C15 Laves phase BaPd$_{2}$ | DFT-LDA | electronic DOS in a window of about ±0.4 eV centered on the Fermi energy: 0.319 states/eV per atom
ordered Ta$_{0.5}$Nb$_{0.5}$N in Imm2, no. 44 | DFT (PBE) | electronic DOS in a window of about ±0.4 eV centered on the Fermi energy: 0.087 states/eV per atom
LiMg2Ga in Fm-3m, Al substituting for Li, 1 in 8 | DFT-LDA (remark: doubtful: the k-mesh, or the interpolation on it, may be too coarse) | electronic DOS in a window of about ±0.4 eV centered on the Fermi energy: 0.251 states/eV per atom
ordered TiGe$_{0.25}$Si$_{1.75}$ in C2, no. 5 | DFT (r2SCAN) | electronic DOS in a window of about ±0.4 eV centered on the Fermi energy: 0.337 states/eV per atom
Ni$_{5}$Au$_{7}$AgIn$_{3}$ in Amm2, no. 38 | DFT (PBEsol) | electronic DOS in a window of about ±0.4 eV centered on the Fermi energy: 0.624 states/eV per atom
TaNbS$_{3}$Se in P3m1, no. 156, Sb dopant on a Nb site (SbNb), 1 in 4 | r²SCAN+rVV10 | electronic DOS in a window of about ±0.4 eV centered on the Fermi energy: 0.500 states/eV per atom
Sr2ZrRuO6 in C2/m | DFT (PBE) | electronic DOS in a window of about ±0.4 eV centered on the Fermi energy: 0.204 states/eV per atom | spin polarization P close to the Fermi level: -54.00 % | highest spin magnetic moment among all atomic sites: 1.424 μB
Ba2TaSnO6 in P4/mmm | AM05 | electronic DOS in a window of about ±0.4 eV centered on the Fermi energy: 0.089 states/eV per atom
TaNbRu2 in P4/mmm, under -0.8% of biaxial strain in the (001) plane | revTPSS | electronic DOS in a window of about ±0.4 eV centered on the Fermi energy: 0.807 states/eV per atom
Si$_{3}$C$_{2}$ in R3m, no. 160 | DFT-LDA | electronic DOS in a window of about ±0.4 eV centered on the Fermi energy: 0.142 states/eV per atom
ordered Sn$_{0.5}$Si$_{4.5}$C in Cm, no. 8 | GFN1-xTB (tight binding) | electronic DOS in a window of about ±0.4 eV centered on the Fermi energy: 0.144 states/eV per atom
HfZrTiN$_{3}$ in P3m1, no. 156, neutral Zr-on-Ti antisite defect (ZrTi), 24-atom cell | DFT-LDA | electronic DOS in a window of about ±0.4 eV centered on the Fermi energy: 0.327 states/eV per atom
Hf$_{5}$VC$_{2}$N$_{4}$ in Cm, no. 8, Ti dopant on a Hf site (Ti$_{Hf}$) (site 3 of 5), 1 in 15 | DFT (r2SCAN) | electronic DOS in a window of about ±0.4 eV centered on the Fermi energy: 0.237 states/eV per atom | spin polarization P close to the Fermi level: -10.86 % | total magnetic moment per cell: 3.345 μB | highest spin magnetic moment among all atomic sites: 1.474 μB
Ti$_{2}$CrN$_{3}$ in Immm, no. 71 | DFT (PBEsol) | electronic DOS in a window of about ±0.4 eV centered on the Fermi energy: 0.404 states/eV per atom | spin polarization P close to the Fermi level: -9.85 % | highest spin magnetic moment among all atomic sites: 1.756 μB
ordered Sn$_{0.5}$Ge$_{0.5}$ in R$\bar{3}$m, no. 166, Ga dopant on a Sn site (GaSn), 1 in 14 | optB88-vdW | electronic DOS in a window of about ±0.4 eV centered on the Fermi energy: 0.147 states/eV per atom
ordered HfSe$_{1.2}$Te$_{0.8}$ in P3m1, no. 156, In dopant on a Hf site (InHf) (site 5 of 5), 20% In | r²SCAN+rVV10 | electronic DOS in a window of about ±0.4 eV centered on the Fermi energy: 0.220 states/eV per atom
VNbO$_{4}$ in Imm2, no. 44, N dopant on an O site (N$_{O}$) (next to 1 Nb and 1 V), 25% N | DFT (PBE) | electronic DOS in a window of about ±0.4 eV centered on the Fermi energy: 0.267 states/eV per atom | spin polarization P close to the Fermi level: 85.12 % | total magnetic moment per cell: 1 μB | highest spin magnetic moment among all atomic sites: 1.021 μB
NaCl-type yttrium monosulphide | AM05 | electronic DOS in a window of about ±0.4 eV centered on the Fermi energy: 0.436 states/eV per atom | Voigt–Reuss–Hill shear modulus: 47.19 GPa | VRH-averaged elastic modulus E: 122.6 GPa | C$_{11}$: 261.6 GPa | C$_{12}$: 21.85 GPa | C$_{44}$: 22.30 GPa [experiment: shear modulus 48.9 GPa (from the elastic constants, on a single crystal), Young's modulus 125.5 GPa (single crystal, isotropic average of ultrasonic single-crystal elastic constants), C11 250 GPa, C12 20 GPa, C44 30 GPa]
InAlBAs3 in P3m1, neutral As-on-Al antisite (As_Al), 24 atoms/cell | DFT (PBE) | electronic DOS in a window of about ±0.4 eV centered on the Fermi energy: 0.172 states/eV per atom
Sr$_{4}$AlGa$_{3}$Ge$_{4}$ in P$\bar{6}$m2, no. 187 | PBEsol+D3(BJ) | electronic DOS in a window of about ±0.4 eV centered on the Fermi energy: 0.411 states/eV per atom
AuCuSb in Pmm2, no. 25, neutral Sb vacancy (VSb) (next to 6 Au and 3 Cu), 24-atom cell | DFT (r2SCAN) | electronic DOS in a window of about ±0.4 eV centered on the Fermi energy: 0.304 states/eV per atom
YRu$_{3}$B$_{2}$ in P6/mmm, no. 191 | DFT-LDA | electronic DOS in a window of about ±0.4 eV centered on the Fermi energy: 0.648 states/eV per atom
ordered PtS$_{0.75}$Se$_{1.25}$ in P3m1, no. 156, P dopant on a S site (PS) (site 1 of 3), 1 in 9 | DFT (r2SCAN) | electronic DOS in a window of about ±0.4 eV centered on the Fermi energy: 0.142 states/eV per atom
ordered TiS$_{1.5}$Se$_{0.5}$ in P3m1, no. 156 | optB88-vdW | electronic DOS in a window of about ±0.4 eV centered on the Fermi energy: 0.239 states/eV per atom
Co$_{2}$Ag in P$\bar{3}$m1, no. 164, Au dopant on a Co site (AuCo), 25% Au | AM05 | electronic DOS in a window of about ±0.4 eV centered on the Fermi energy: 1.001 states/eV per atom | spin polarization P close to the Fermi level: -69.58 % | total magnetic moment per cell: 5.212 μB | highest spin magnetic moment among all atomic sites: 1.791 μB
Nb$_{3}$AsP$_{2}$ in Imm2, no. 44 | DFT (PBE) | electronic DOS in a window of about ±0.4 eV centered on the Fermi energy: 0.286 states/eV per atom
In2NAs in P3m1, Cd substituting for In (site 3 of 6), 16.7% Cd | DFT (r2SCAN) | electronic DOS in a window of about ±0.4 eV centered on the Fermi energy: 0.213 states/eV per atom
TaNb$_{2}$N$_{3}$ in P$\bar{6}$m2, no. 187, Ti dopant on a Nb site (TiNb), 1 in 8 | DFT (PBE) (remark: doubtful: the average over energy may be far from the value at the Fermi level itself, and can even change the other way) | electronic DOS in a window of about ±0.4 eV centered on the Fermi energy: 0.208 states/eV per atom
Nb3W3C5 in Cm | DFT (PBE) | electronic DOS in a window of about ±0.4 eV centered on the Fermi energy: 0.420 states/eV per atom
HfNbCN in P3m1, W substituting for Nb, 25% W | DFT (PBE) (remark: doubtful) | electronic DOS in a window of about ±0.4 eV centered on the Fermi energy: 0.269 states/eV per atom
carborundum in C2, no. 5, neutral Si-on-C antisite defect (SiC) (site 1 of 3), 30-atom cell | DFT-LDA | electronic DOS in a window of about ±0.4 eV centered on the Fermi energy: 0.192 states/eV per atom
Al in I4/mmm | DFT-LDA | electronic DOS in a window of about ±0.4 eV centered on the Fermi energy: 0.391 states/eV per atom